First-principles data

MgBeCd4Se2Te4 (No. 5), -1% strain applied along the [010] axis by BEEF-vdW → energy relative to the unstrained cell 0.301 meV/atom, uniaxial stress, positive in tension -0.256 GPa
Ti5Ga (Cmmm), +3% uniaxial strain along [001], other dimensions held by SevenNet-0 (machine-learned potential) (remark: doubtful: it relaxed to a cell whose proportions differ from the given one's by over 8%) → energy relative to the unstrained cell 6.058 meV/atom, uniaxial stress, positive in tension 3.755 GPa
aluminum antimonide, 1 GPa by DFT (r2SCAN) → theoretical band gap 1.47 eV [observed: AlSb (F-43m) at ambient pressure: band gap = 1.6 eV]
Y3Sb2Se (No. 164) by hybrid DFT (HSE06) (remark: doubtful: it includes the strain energy of another functional's geometry) → energy of formation -1.61 eV per atom
SeO2 (Pmc21) by B1WC → theoretical smallest direct gap 5.375 eV
Hg2SnTe2Se2 (No. 3), 6 GPa by hybrid DFT (HSE06) → theoretical band gap 0.72 eV
K2Mg2PAs (No. 99) by PET-OMAD-S (machine-learned potential) → lowest optical phonon at the zone centre (negative if imaginary) 96.14 cm⁻¹
MoIn2SbO8 (Cmmm) by DFT (r2SCAN) (remark: not the ground state; without LO-TO splitting) → top optical phonon 785 cm⁻¹